* MgZnSe2 [R-3m]: WC computed minimum direct energy gap 0.582 eV
* HfTi3O8 [P2]: PBE+U computed minimum direct energy gap 2.999 eV
* Y3Si6N11 [P4bm], +3% biaxial strain in the (001) plane: PBEsol computed minimum direct energy gap 3.068 eV
* rock-salt ZnO [Fm-3m], -1.6% biaxial strain in the (001) plane: RPBE computed minimum direct energy gap 2.493 eV; vs measured: unstrained ZnO (wurtzite, P63mc): band gap = 3.38 eV
* Pb3Hf2O7 [I4/mmm]: LAK computed minimum direct energy gap 2.689 eV
* GaP [R-3m], -1.5% biaxial strain parallel to (0001): GW (G0W0@PBE) computed minimum direct energy gap 1.885 eV; vs measured: unstrained GaP (F-43m): smallest direct gap = 2.74 eV (approximate)
* KNa2AsO4 [I-42m], lattice parameters set to KAg2AsO4 values: PBE+D3(BJ) computed minimum direct energy gap 3.978 eV
* SnSi7Ge8 [Pm], +1% biaxial strain in the (100) plane: PBEsol computed minimum direct energy gap 0.230 eV
* α-GeTe [R3m], +0.75% biaxial strain parallel to (0001): PBEsol computed minimum direct energy gap 0.734 eV
* Mo2SSe2Te [P3m1], +1.6% biaxial strain in the (0001) plane: PBE0@PBE computed minimum direct energy gap 1.881 eV
* rutile GeO2 [P42/mnm], +1.5% uniaxial strain along [110], other dimensions held: LDA computed minimum direct energy gap 0.977 eV; vs measured: unstrained GeO2 (rutile, P42/mnm): optical gap = 5.35 eV (direct-allowed transition)
* LaLuO3 [P3m1]: PBE computed minimum direct energy gap 4.472 eV; vs measured: LaLuO3 (perovskite, Pnma): optical gap = 5.6 eV
* Mg5ZnO6 [P31m], +3% biaxial strain parallel to (10-10): GLLB-SC computed minimum direct energy gap 5.862 eV
* zinc-blende ZnS [F-43m], -1.5% biaxial strain in the (001) plane: PBE+D3(BJ) computed minimum direct energy gap 2.194 eV; vs measured: unstrained ZnS (β, F-43m): band gap = 3.54 eV (300 K)
* InAlPAs [R3m], +1% biaxial strain parallel to (0001): HSE06@PBE computed minimum direct energy gap 1.510 eV
* Lu2TaNbO8 [P2], +1.2% biaxial strain parallel to (010): PBE computed minimum direct energy gap 3.672 eV
* Y3NbO7 [Cmmm]: HSE06@PBE computed minimum direct energy gap 4.720 eV
* SnSi2O6 [C222], +3% biaxial strain parallel to (100), zero out-of-plane strain: PW91 computed minimum direct energy gap 2.701 eV
* In2AlN3 [P3m1]: PBEsol computed minimum direct energy gap 0.303 eV
* Al4PAs3 [Pmm2], -2.4% biaxial strain parallel to (001), zero out-of-plane strain: r2SCANh computed minimum direct energy gap 2.209 eV
* SnGe7S2Se6 [Pm]: GLLB-SC computed minimum direct energy gap 1.475 eV
* W2SSe3 [Pmn2_1], -2.25% biaxial strain parallel to (001), zero out-of-plane strain: PBE0@PBE computed minimum direct energy gap 2.119 eV
* KTaO3 [Pm-3m], -0.8% biaxial strain in the (001) plane: PBEsol computed minimum direct energy gap 2.713 eV; vs measured: unstrained KTaO3 (Pm-3m): smallest direct gap = 4.15 eV (295 K, spectroscopic ellipsometry)
* B20 CoSi [P213], +1% biaxial strain in the (001) plane, other dimensions held: PBEsol0 computed minimum direct energy gap 0.797 eV
* BiScO3 [R3m]: PBE computed minimum direct energy gap 3.428 eV
* Hf3ZrO8 [Amm2]: rSCAN computed minimum direct energy gap 4.749 eV
* 3R-MoS2, under 0.5 GPa pressure: TASK computed minimum direct energy gap 1.984 eV
* TlCl [Cmcm], +1% biaxial strain parallel to (100): PBEsol computed minimum direct energy gap 2.181 eV; vs measured: unstrained TlCl (Pm-3m): smallest direct gap = 3.42 eV
* HfPtSe4 [P2/m]: HSE06 computed minimum direct energy gap 1.243 eV
* GaCl3, sheet: HSEsol computed minimum direct energy gap 5.498 eV
* SnCdO2 [P4mm], under 6 GPa pressure: HSE06@PBE computed minimum direct energy gap 1.333 eV
* SnZnO2 [P4/nmm]: PBE+D3(BJ) computed minimum direct energy gap 1.472 eV